K5AuI4 (space group C2/m)
functional: DFT-PBEsol
lowest optical phonon at the zone centre (negative if imaginary): 29.65 cm⁻¹

Cu$_{2}$ZnSiS$_{4}$ (space group Pc, No. 7), ε = +2% along [100], all other strain components zero
functional: DFT-PBEsol
lowest optical phonon at the zone centre (negative if imaginary): 69.16 cm⁻¹
mean electronic relative permittivity: 7.786
long-wavelength refractive index (mean over directions): 2.790

RbKCu$_{2}$Se$_{2}$ (space group P-3m1, No. 164)
functional: PET-OMat-S+D3(BJ) (machine-learned potential)
lowest optical phonon at the zone centre (negative if imaginary): 53.49 cm⁻¹

InAl7N5AsP2 (space group Pm), +2% uniaxial strain along [010]
functional: DFT-PBEsol
lowest optical phonon at the zone centre (negative if imaginary): 69.30 cm⁻¹

HfGe3Si2N8 (space group R3m)
functional: PET-OMat-S (machine-learned potential)
lowest optical phonon at the zone centre (negative if imaginary): 131.9 cm⁻¹
mean lattice thermal conductivity at 300 K: 7.962 W/(m K)
lattice thermal conductivity across the c axis at 300 K: 7.898 W/(m K)
lattice thermal conductivity along the c axis at 300 K: 8.091 W/(m K)
mean lattice thermal conductivity at 300 K with a single isotope of each element: 8.071 W/(m K)

ceria (CeO$_{2}$), -2.4% (001) biaxial strain
functional: DFT-PBEsol
lowest optical phonon at the zone centre (negative if imaginary): 303.2 cm⁻¹
mean lattice thermal conductivity at 300 K: 22.40 W/(m K)
lattice thermal conductivity across the c axis at 300 K: 22.70 W/(m K)
lattice thermal conductivity along the c axis at 300 K: 21.78 W/(m K)
mean lattice thermal conductivity at 300 K with a single isotope of each element: 22.46 W/(m K)
expt.: unstrained CeO2 (Fm-3m): thermal conductivity 12 W/(m K) (300 K, technical insulator ceramic, not fully dense), thermal conductivity 11.5 W/(m K) (ceramic, 310.9 K, bulk density 6.20 g/cm3), thermal conductivity 14.1 W/(m K) (polycrystal, 95% dense, 295 K)

Ta$_{3}$Mo (space group Immm, No. 71)
functional: SevenNet-0 (machine-learned potential)
lowest optical phonon at the zone centre (negative if imaginary): 67.72 cm⁻¹

Zn$_{2}$Hg$_{2}$Se$_{3}$Te (space group P3m1, No. 156)
functional: DFT-r2SCAN
lowest optical phonon at the zone centre (negative if imaginary): 17.31 cm⁻¹

YB$_{2}$ (space group I4/mmm, No. 139)
functional: DFT-PBEsol
lowest optical phonon at the zone centre (negative if imaginary): 216.1 cm⁻¹

V2Sn (space group I4/mmm), +2% biaxial strain in the (100) plane, other dimensions held
functional: DFT-HSE06
lowest optical phonon at the zone centre (negative if imaginary): 162.8 cm⁻¹

Ni4InSb (space group C2/m), on the lattice of Ni4AgSb
functional: MACE-MPA-0 (machine-learned potential)
lowest optical phonon at the zone centre (negative if imaginary): 60.51 cm⁻¹

RuRh$_{3}$Al$_{4}$ (space group P4/mmm, No. 123), in the RuCo$_{3}$Al$_{4}$ lattice
functional: DFT-PBEsol
lowest optical phonon at the zone centre (negative if imaginary): 117.5 cm⁻¹